DFT results

antifluorite K2Te by CHGNet 0.3.0 (machine-learned potential) => atomic volume 47 Å^3/atom [measured: volume 45.15 Å³/atom (diffraction)]
Ti4In2CO (P-3m1) by r²SCAN => theoretical VBM–CBM gap 0.0 eV
GaGe2SbTe5 (P3m1) by MACE-MPA-0 (machine-learned potential) (remark: doubtful: it includes the strain energy of another functional's geometry) => ΔE_f -0.2 eV per atom
ordered Ge0.75Sn0.25 (P-4m2), under uniaxial strain of +1.2% in the [110] direction by PBE => atomic volume 27 Å^3/atom